DFT results

SevenNet-0 (machine-learned potential) gives Cu4AgRu3 in Cm a volume per atom of 13.9 Å³/atom. rev-vdW-DF2 predicts that InB3N2P2 in Pmm2 (-1.5% biaxial strain in the (010) plane) has a volume per atom of 13.7 Å³/atom. SCAN gives Sn2CdSe3 in I4/mmm a volume per atom of 26.0 Å³/atom. rSCAN predicts that ordered CuAl0.5Ga0.5Se2 in I-4 has a volume per atom of 21.7 Å³/atom. MS-B86bl predicts that GaS in Fm-3m has a volume per atom of 18.1 Å³/atom. Experiment gives GaS (P63/mmc) a volume of 21.57 Å³/atom (diffraction). DFT-r2SCAN gives PdAu in Pm-3m a volume per atom of 16.3 Å³/atom. DFT-r2SCAN gives In2MgS4 in I422 (at 4 GPa) a volume per atom of 21.2 Å³/atom. Experimentally, In2MgS4 (Fd-3m) at ambient pressure has a volume of 21.80 Å³/atom (diffraction). r²SCAN+D3(BJ) gives C4H10N2O4 in Pccn (-2% biaxial strain in the (010) plane) a volume per atom of 8.1 Å³/atom. Measurements on unstrained C4H10N2O4 (Pccn) find a volume of 8.60 Å³/atom (293 K, diffraction). PET-OMat-S (machine-learned potential) gives Mn2SnSe4 in I-42m (remark: doubtful: it relaxed to a cell whose proportions differ from the given one's by over 8%) a volume per atom of 28.6 Å³/atom. HSEsol predicts that AlNi12Sb3 in P4/mmm has a volume per atom of 11.7 Å³/atom. SCAN+rVV10 gives Pb4CdSeTe4 in I4/mmm a volume per atom of 32.0 Å³/atom. GFN1-xTB (tight binding) gives MgPb4Se4Te in R3m a volume per atom of 25.4 Å³/atom. DFT (LDA) predicts that purple plague (AuAl2) in Fm-3m (-2% biaxial strain in the (111) plane) has a volume per atom of 17.3 Å³/atom. As measured, unstrained AuAl2 (Fm-3m) has a volume of 18.00 Å³/atom (diffraction). SevenNet-0 (machine-learned potential) gives Co3GeO4 in I-42m a volume per atom of 12.3 Å³/atom. GFN1-xTB (tight binding) predicts that ordered ZrS1.25Se0.5Te0.25 in P3m1 (at 6 GPa) (remark: doubtful: it relaxed to a cell whose proportions differ from the given one's by over 8%) has a volume per atom of 20.3 Å³/atom. PET-OMat-S (machine-learned potential) gives Mg2C3 in Pnnm a volume per atom of 12.9 Å³/atom.